Within r2SCAN, CaPtIn₅ [P4/mmm, #123] is found to have a lattice constant a of 4.715 Å, a lattice constant c of 7.472 Å, a density of 8.090 g/cm³ and a mean distance to the nearest neighbour of 2.927 Å.

Within PBEsol, SbTe₃ [P4/mmm, #123] is found to have a lattice constant a of 4.411 Å, a lattice constant c of 6.330 Å, a density of 6.803 g/cm³ and a mean distance to the nearest neighbour of 3.119 Å.

Within r2SCAN, tetragonal rutile SnO₂ (+2.4% uniaxial deformation along [001]) is found to have a lattice constant a of 4.727 Å, a lattice constant c of 3.285 Å, a density of 6.820 g/cm³, a mean distance to the nearest neighbour of 2.050 Å, a shortest distance from O to its first shell of neighbours of 2.050 Å and a longest distance from O to its first shell of neighbours of 2.090 Å. Experiment gives unstrained SnO2 (P42/mnm) a = 4.736, c = 3.187 Å (diffraction). Experiment gives unstrained SnO2 (cassiterite, P42/mnm) a density of 6.992 g/cm³ (299 K, X-ray diffraction).

ordered InTe₀.₅Se₀.₅ [P4mm, #99] was studied in PBEsol, where its lattice constant a equals 4.207 Å, its lattice constant c equals 6.154 Å, its density equals 6.649 g/cm³ and its mean distance to the nearest neighbour equals 2.882 Å.

Al₄PAs₂Sb [R3m, #160] (+1% uniaxial deformation along [0001]) was studied in r2SCAN, where its lattice constant a equals 4.055 Å, its lattice constant c equals 40.34 Å, its density equals 3.559 g/cm³, its mean distance to the nearest neighbour equals 2.461 Å, its shortest distance from P to its first shell of neighbours equals 2.387 Å and its longest distance from P to its first shell of neighbours equals 2.451 Å.

Within HSE06, InGa₄P₂As₃ [R3m, #160] (at a pressure of 4 GPa) is found to have a lattice constant a of 3.952 Å, a lattice constant c of 48.51 Å, a density of 5.166 g/cm³, a mean distance to the nearest neighbour of 2.386 Å, a shortest distance from P to its first shell of neighbours of 2.324 Å and a longest distance from P to its first shell of neighbours of 2.467 Å.

Within HSE06, LiAuAt₂ [P3m1, #156] is found to have a lattice constant a of 4.735 Å, a lattice constant c of 7.574 Å, a density of 7.046 g/cm³, a mean distance to the nearest neighbour of 2.867 Å and a mean distance from Au to its 4 nearest neighbours of 2.893 Å.

Within r2SCAN, MoIr3 [Pm-3m] is found to have a lattice constant a of 3.870 Å, a density of 19.27 g/cm³, a mean distance to the nearest neighbour of 2.737 Å and a mean distance from Mo to its 12 nearest neighbours of 2.737 Å.

Within r2SCAN+D3(BJ), 2H-WSe₂ (at a pressure of 0.5 GPa) is found to have a lattice constant a of 3.294 Å, a lattice constant c of 12.97 Å, a density of 9.313 g/cm³, a mean distance to the nearest neighbour of 2.528 Å, a shortest distance from Se to its first shell of neighbours of 2.528 Å and a longest distance from Se to its first shell of neighbours of 2.528 Å. Experiment gives WSe2 (P63/mmc) at ambient pressure a density of 9.32 g/cm³. Experiment gives WSe2 (hexagonal, P63/mmc) at ambient pressure a = 3.28, c = 12.98 Å.

Within r2SCAN, MnCoNi₄ [Pmmm, #47] is found to have a lattice constant a of 2.527 Å, a lattice constant b of 3.455 Å, a lattice constant c of 7.590 Å, a density of 8.735 g/cm³, a mean distance to the nearest neighbour of 2.470 Å and a mean distance from Co to its 12 nearest neighbours of 2.477 Å.

Within HSE06, Cd₂ZnS₃ [P6₃mc, #186] is found to have a lattice constant a of 4.047 Å, a lattice constant c of 19.98 Å, a density of 4.529 g/cm³ and a mean distance to the nearest neighbour of 2.447 Å.

Within HSE06, chalcopyrite CdGeP2 [I-42d] is found to have a lattice constant a of 5.762 Å, a lattice constant c of 10.84 Å, a density of 4.559 g/cm³, a mean distance to the nearest neighbour of 2.394 Å, a shortest distance from Cd to its first shell of neighbours of 2.567 Å and a longest distance from Cd to its first shell of neighbours of 2.567 Å. As measured, it has a = 5.738, c = 10.765 Å (chalcopyrite, single crystal, X-ray diffraction) and a density of 4.48 g/cm³ (chalcopyrite).